First-principles data

## TaPI in P-6m2, #187, P-6m2 chemical order, 30% hetero-pairs
PBE+D3(BJ) results
mean density of states in a window of roughly ±0.4 eV centred on E_F: 0.598 states/eV per atom

## AgInS2 in P3m1, #156
DFT (LDA) results
N(E_F): 0.217 states/eV per atom
average band velocity magnitude at E_F: 2.143 10⁵ m/s

## Cd2SSe in P63mc
Stillinger-Weber (force field) results
minimum optical phonon frequency ω_min at the Γ point (imaginary modes negative): 53.33 cm⁻¹

## Zr3C in R-3c, #167
DFT-PBEsol results
minimum optical phonon frequency ω_min at the Γ point (imaginary modes negative): 92.53 cm⁻¹

## SnSe, sheet, +0.75% biaxial strain in its plane
WC results
calculated electronic band gap: 0.8 eV

## BaSrTi2O6 in Fm-3m, #225
SevenNet-l3i5+D3(BJ) (machine-learned potential) results
energy difference ΔE with respect to the P4/mmm arrangement having 33% dissimilar-atom pairs: 7.123 meV per atom

## GeTiO3 in Pm-3m
DFT-PBEsol results
electron band mass: 0.27 m_e

## CdZnS2 in Pm, #6, +1.5% isotropic strain within the (001) plane
PET-OMat-S (machine-learned potential) results
elastic strain energy: 3.505 meV per atom
average in-plane stress (tensile positive): 1.596 GPa

## Al3B3N5P in Amm2, #38
DFT (LDA) results
volume: 11 A^3/atom

## face-centered cubic Co
DFT-PBE results
mass density: 9.022 g/cm³
⟨d_NN⟩: 2.485 Å
unit-cell edge length a: 3.514 Å
mean distance between the cobalt site and the 12 closest atoms: 2.485 Å
lab value: density 8.7 g/cm³ (β, fcc (A1), 291 K), a = 3.544 Å (β, face-centered cubic, powder, 291 K, annealed at 793-823 K and quenched, X-ray diffraction)

## In2GaAlAs4 in Pmm2, #25
DFT-PBEsol results
volume: 25 A^3/atom

## Sr8RuMn3O16 in I4/mmm, #139
PBE+U results
unit-cell edge length a: 5.547 Å
lattice parameter c: 25.08 Å

## rock-salt TiN in Fm-3m
DFT-PBEsol results
volume: 9 A^3/atom
lab value: volume 9.51 Å³/atom (diffraction)

## Mo4FeCoB4 in P4/m, #83, +2% isotropic strain within the (110) plane
r2SCAN+rVV10 results
total magnetic moment per atom: 0.4 μB per atom

## HfTi2VO8 in Pmmm, #47, uniaxial strain ∥ [001]: +1%
MACE-MPA-0 (machine-learned potential) results
volume: 11 A^3/atom

## CaYAl8 in Cmmm, +2.4% uniaxial strain along [010], other dimensions held
DFT (LDA) results
mean density of states in a window of roughly ±0.2 eV centred on E_F: 0.466 states/eV per atom
elastic strain energy: 4.098 meV per atom
axial stress under uniaxial loading (tensile positive): 2.905 GPa